{"compound": "Nb2OTe2", "space_group": "P-1", "method": "r2SCAN+rVV10", "volume per atom [Å^3/atom]": 22.6}
{"compound": "SrAuAs", "space_group": "P63/mmc", "method": "r2SCAN+rVV10", "volume per atom [Å^3/atom]": 24.3}
{"compound": "O4Se2TeZn3", "space_group": "P1", "system": "non-spin-polarized", "method": "r2SCAN+rVV10", "volume per atom [Å^3/atom]": 17.1}
{"compound": "BaNi4O8", "space_group": "R-3m", "method": "r2SCAN+U", "volume per atom [Å^3/atom]": 13.7}
{"compound": "HoCCl6", "space_group": "P-1", "method": "r2SCAN+rVV10", "volume per atom [Å^3/atom]": 24.3}
{"compound": "GaO4Sb", "space_group": "P-421m", "method": "r²SCAN", "volume per atom [Å^3/atom]": 10.8}
{"compound": "SrBiCdFeO6", "space_group": "P21", "method": "r2SCAN+U", "volume per atom [Å^3/atom]": 12.7}
{"compound": "BaCu3O5Sb", "space_group": "Immm", "method": "r²SCAN", "volume per atom [Å^3/atom]": 16.1}
{"compound": "AuSb3Ti2Zn", "space_group": "C2", "method": "r2SCAN+rVV10", "volume per atom [Å^3/atom]": 20.1}
{"compound": "ZnSe", "space_group": "P4/nmm", "system": "no spin", "method": "r2SCAN+rVV10", "volume per atom [Å^3/atom]": 22.3, "measured": "ZnSe (F-43m): volume 22.55 Å³/atom (diffraction)"}
{"compound": "Mg2Mn2GeSi", "space_group": "P4mm", "method": "r²SCAN", "volume per atom [Å^3/atom]": 17.1}
{"compound": "ScInSe3", "space_group": "I4mm", "method": "r2SCAN+rVV10", "volume per atom [Å^3/atom]": 25.1}
{"compound": "NiSi3", "space_group": "R-3m", "method": "r²SCAN", "volume per atom [Å^3/atom]": 15.7}
{"compound": "CdMgO6Se2", "space_group": "R3", "system": "non-spin-polarized", "method": "r2SCAN+U", "volume per atom [Å^3/atom]": 12.8}
{"compound": "MoN4SrZn2", "space_group": "Pna21", "method": "r²SCAN", "volume per atom [Å^3/atom]": 14.2}
{"compound": "FLiMnMoO4", "space_group": "C2/c", "method": "r²SCAN", "volume per atom [Å^3/atom]": 13.2}
{"compound": "BCoZn", "space_group": "P21/m", "method": "r²SCAN", "volume per atom [Å^3/atom]": 10.0}
{"compound": "FeAl2Ge", "space_group": "Pmma", "method": "r²SCAN", "volume per atom [Å^3/atom]": 15.4}
{"compound": "PtSi2", "space_group": "Fm-3m", "system": "non-spin-polarized", "method": "r²SCAN", "volume per atom [Å^3/atom]": 16.0}
{"compound": "Bi3Cu3Ni2", "space_group": "P3", "method": "r2SCAN+rVV10", "volume per atom [Å^3/atom]": 20.0}
{"compound": "Bi2S5Sn", "space_group": "C2/m", "method": "r2SCAN+rVV10", "volume per atom [Å^3/atom]": 24.7}
{"compound": "Ga2SiTe5", "space_group": "P43", "method": "r2SCAN+rVV10", "volume per atom [Å^3/atom]": 32.8}
{"compound": "CInTi", "space_group": "C2/m", "method": "r²SCAN", "volume per atom [Å^3/atom]": 16.4}
{"compound": "Co3KO12Ru4", "space_group": "Im-3", "method": "r²SCAN", "volume per atom [Å^3/atom]": 10.2}